First-principles data

LDA predicts that TiAlC2 (space group P4/mmm) has a N(E) within ~0.2 eV of EF of 0.514 states/eV per atom and a ⟨vF⟩ of 4.305 10⁵ m/s. PBEsol predicts that tetragonal YPt2Li (space group #139) has a K0 of 114 GPa. r2SCAN predicts that trigonal ZnHfN2 (space group #156) (+3% [0001] uniaxial strain) has an average lateral strain of -0.502 %. MACE-MPA-0 (machine-learned potential) predicts that tetragonal CaAg2GaS4 (space group #121) has a K0 of 53 GPa. PET-MAD-S 1.6 (machine-learned potential) predicts that LiInSe2 (space group P-4m2) has a formation energy of -1.05 eV/atom. HSE06 predicts that monoclinic Mo3Ag (space group #10) (remark: doubtful: it includes the strain energy of another functional's geometry) has a formation energy of 0.46 eV/atom. MACE-MPA-0 (machine-learned potential) predicts that rhombohedral CdPbTe2 (space group #160) has a formation energy of -0.36 eV/atom. vdW-DF-cx predicts that orthorhombic SrO4Br2 (space group #68) (remark: doubtful: it relaxed to a cell whose proportions differ from the given one's by over 8%) has a calculated band gap Eg of 1.16 eV. r2SCAN gives monoclinic LaLuY2O6 (space group #6) (+1% [100] uniaxial strain) a cell volume per atom of 14.1 Å^3/atom. HSE06 predicts that tetragonal CaCuMgSi2 (space group #119) has a N(E) within ~0.2 eV of EF of 0.162 states/eV per atom, a VRH shear modulus G of 49.33 GPa, a Young's modulus (Voigt–Reuss–Hill average) of 119.7 GPa, an elastic constant C11 of 120.1 GPa, an elastic constant C12 of 43.05 GPa and an elastic constant C13 of 36.61 GPa. PBEsol predicts that hexagonal vanadium diboride has a phonon contribution to the basal-plane electrical resistivity at room temperature of 8.194 uOhm cm, an e-ph resistivity at room temperature (I ∥ c) of 6.149 uOhm cm, an electron-phonon interaction constant lambda of 0.298 and a conduction-electron mean free path at room temperature of 10.12 nm. In experiments on it, the resistivity is 13 μΩ cm (295 K, handbook value) and the resistivity is 16 μΩ cm. PBEsol gives tetragonal Ti3Co2Ag (space group #123) a cell volume per atom of 14.0 Å^3/atom. PBEsol gives trigonal CMo2 (space group #164) (biaxially strained by +0.75% in the (10-10) plane) a N(E) within ~0.2 eV of EF of 0.483 states/eV per atom, a ⟨vF⟩ of 6.283 10⁵ m/s, a strain energy per atom of 2.360 meV atom⁻¹ and an avg. in-plane stress (+ = tension) of 4.163 GPa. PBEsol+SOC predicts that tetragonal BaCoPtP2 (space group #119) has a net magnetization of 0.22 μ_B/atom. MACE-MPA-0 (machine-learned potential) gives tetragonal Sr2Fe2OS2F2 (space group #139) a cell volume per atom of 17.6 Å^3/atom. In the lab, it shows a volume of 16.32 Å³/atom (293 K, diffraction). PBEsol predicts that cubic Na4Br3I (space group #221) has an average electron effective mass of 0.30 m_0. MACE-MPA-0 (machine-learned potential) predicts that tetragonal Mg4Bi2O (space group #139) (remark: without LO-TO splitting) has a highest phonon wavenumber at q = 0 (without LO–TO splitting) of 385 cm^-1. RS-DDH+SOC gives monoclinic RbK2TlBr4 (space group #10) ((001) biaxial strain, ε∥ = +3.6%, ε⊥ = 0) a calculated min. direct gap of 5.853 eV. PBEsol gives tetragonal MgCuZn2 (space group #119) an elastic constant C13 of 84.95 GPa, an elastic constant C33 of 84.52 GPa, an elastic constant C44 of 56.26 GPa, a direction-averaged Drude plasma frequency of 8.141 eV, an ab-plane unscreened plasma frequency of 8.009 eV and an intraband plasma energy for polarisation parallel to the c axis of 8.398 eV. HSE06 predicts that orthorhombic Sc3InGa2N6 (space group #47) has a formation energy of -0.99 eV/atom. RPA@r²SCAN predicts that BaCaH2N2 (space group I41md) has a formation energy of -0.65 eV/atom. PBEsol+DMFT predicts that TiSnS4 (space group P2221) has a maximum long-time d-shell magnetic moment in the paramagnetic phase of 0.000 Bohr magnetons and a largest instantaneous d-shell magnetic moment of 1.470 Bohr magnetons. PBEsol gives GaAl4BP6 (space group Cm) a formation energy of -0.41 eV/atom. LDA predicts that cubic Pd2AlIn3 (space group #224) has a N(E) within ~0.4 eV of EF of 0.390 states/eV per atom and a mixing energy relative to PdAl2 and PdIn2 in the Fm-3m structure of 44.38 meV atom⁻¹.